LAK run on intermetallic PtIn2 (space group Fm-3m, cubic), +2.4% (111) biaxial strain finished: average DOS within approximately ±0.2 eV of the Fermi level = 0.389 states/eV per atom, Fermi-surface average of vF = 11.18 10⁵ m/s, average in-plane normal stress (+ tensile, − compressive) = 3.201 GPa
PBEsol run on Ba2In2O5 (barium indium oxide) (space group Ima2, orthorhombic), +1.2% uniaxial strain parallel to [100] (remark: without LO-TO splitting) finished: highest phonon wavenumber at q = 0 (without LO–TO splitting) = 636 1/cm
PBEsol+SOC run on Co2Ni2GeSi (space group P4mm) finished: average DOS within approximately ±0.2 eV of the Fermi level = 1.213 states/eV per atom, largest single-site spin moment (m_max) = 0.478 μB, max. abs. orbital moment on a single atom = 0.058 μB
PBEsol run on Sr2GeSiN4 (space group I-4, tetragonal) finished: effective mass of electrons = 0.33 m_0
r2SCAN run on KCs2F3 (potassium cesium fluoride) (space group I4/mmm, tetragonal) finished: mean atomic volume = 31.3 Å^3/atom
PET-OMat-S (machine-learned potential) run on intermetallic Pd3InSn2 (space group Cmmm, orthorhombic) finished: mean atomic volume = 21.0 Å^3/atom
LDA run on Al4NP2Bi (space group P-4m2, tetragonal), in the unit cell of Al4NP2Sb finished: softest optical mode frequency at q = 0 (negative if unstable) = 40.82 1/cm
HSE06 run on SrCuSeF (space group P4/nmm) finished: calculated direct band gap = 2.417 eV [observed: SrCuSeF (P4/nmm): band gap 2.8 eV (film, UV-vis-NIR optical transmission)]